Benchmark for YF3 (Pnma)

Formation energy
- calculated, DFT (PBE): -4.112 eV/atom
- lab: -1718 kJ/mol, or -4.451 eV/atom (formation enthalpy, 298.15 K, calorimetry)

Volume
- calculated, DFT (PBE): 12.85 Å³/atom
- lab: 11.96 Å³/atom (diffraction)
- lab: 11.95 Å³/atom (diffraction)

Density
- calculated, DFT (PBE): 4.689 g/cm³
- lab: 5.069 g/cm³
- lab: 5 g/cm³ (orthorhombic)
- lab: 5.07 g/cm³